DFT results

Compound, Symmetry, System, Method, Remark, Result, experiment
Ca-Cu-In compound CaCu4In, "F-43m, #216", +0.75% uniaxial strain along [001], PBEsol, -, D(E) averaged from about 0.2 eV below to about 0.2 eV above EF 0.478 states/eV per atom; energy difference ΔE with respect to the unstrained lattice 0.274 meV per atom; uniaxial stress (tension positive) 0.758 GPa, -
LuHAt2, P63/mmc, -, HSE06+D3, -, calculated band gap Eg 3.31 eV, -
Ba3Zn2O5 (barium zinc oxide), "Immm, #71", -, PBEsol, -, average volume per atom 16.4 Å3/atom, -
Mo-Cu compound MoCu, "P4/mmm, #123", -, LDA, -, D(E) averaged from about 0.2 eV below to about 0.2 eV above EF 0.669 states/eV per atom; mean carrier speed at the Fermi energy 5.978 10⁵ m/s, -
Ti-Pd compound Ti3Pd5, "P4/mmm, #123", -1.5% biaxial strain in the (001) plane, HSE06, -, average volume per atom 15.1 Å3/atom, -
RbAgTe (rubidium silver telluride), "P-6m2, #187", -, r²SCAN, -, enthalpy of formation -0.77 eV/atom, -
NiAg2SnTe4 (nickel silver tin telluride), "I-42m, #121", -, HSE06, "doubtful: the run may have ended in a false, metastable or unconverged electronic or spin state", D(E) averaged from about 0.2 eV below to about 0.2 eV above EF 0.575 states/eV per atom, -
NaLi2VS2Se2, Cmm2, -, LDA, -, average high-frequency dielectric constant 3.145; static refractive index n(0) averaged over directions 1.773, -
Li3CoO4 (lithium cobalt oxide), "Cmmm, #65", -, PBEsol, not the ground state, bulk modulus K 109 GPa, -
Sr-Sn compound SrSn2, "I41/amd, #141", -, r²SCAN+D3(BJ), doubtful: it includes the strain energy of another functional's geometry, enthalpy of formation -0.51 eV/atom, -
Sc-Ni-Ag compound Sc2NiAg, "P4/mmm, #123", -, SOGGA, -, D(E) averaged from about 0.2 eV below to about 0.2 eV above EF 0.766 states/eV per atom; mean carrier speed at the Fermi energy 4.478 10⁵ m/s, -
Sr3As2O8, "R-3m, #166", -, r²SCAN, -, average volume per atom 13.9 Å3/atom, -
In2AlNSb2, "I-4m2, #119", -, PET-OMAD-S (machine-learned potential), doubtful: the cell is unstable against strain in DFT, bulk modulus K 64 GPa, -
HfNi6Al, P4/mmm, on the lattice of HfNi6Sn, LDA, -, calculated band gap Eg 0.00 eV, -
Ca2FeN2, C2/m, -, r²SCAN+SOC, not the ground state, net magnetization 0.40 μ_B/atom, -
CaYSeS, "R3m, #160", -, PBEsol, -, D(E) averaged from about 0.2 eV below to about 0.2 eV above EF 0.342 states/eV per atom; mean carrier speed at the Fermi energy 6.363 10⁵ m/s; shear modulus (VRH average) 46.47 GPa; isotropic Young's modulus in the Voigt–Reuss–Hill (VRH) scheme 115.2 GPa; elastic stiffness constant C11 133.2 GPa; elastic stiffness constant C12 36.06 GPa, -
La2CuSi3 (lanthanum copper silicide), "P-6m2, #187", -, optB88-vdW, -, calculated band gap Eg 0.00 eV, -
infinite-layer LaNiO2, -, "-3% biaxial strain in the (100) plane, other dimensions held", r²SCAN, -, calculated band gap Eg 0.00 eV, -
Cu2Sb, Fm-3m, -, PBEsol, without LO-TO splitting, maximum zone-center phonon frequency (no LO-TO splitting) 188 1/cm, -
Ge2Se3, "R-3m, #166", -, SCAN, -, calculated band gap Eg 0.00 eV, Ge2Se3 (amorphous): optical gap 1.8 eV
TaC (tantalum carbide), "Cmcm, #63", -, MS0, -, average volume per atom 12.1 Å3/atom, TaC (Fm-3m): volume 11.04 Å³/atom (diffraction)
Mg2CdZnSe3S, "Cm, #8", -, vdW-DF3-opt1, -, average volume per atom 24.9 Å3/atom, -
Ca-Au-Pd compound Ca2AuPd, "P4/mmm, #123", -, PBEsol, -, bulk modulus K 60 GPa, -
Rb2CuAuC4 (rubidium copper gold carbide), "Pmmm, #47", -, HSE06, -, minimum optical phonon frequency ω_min at the Γ point (imaginary modes negative) 25.30 1/cm, -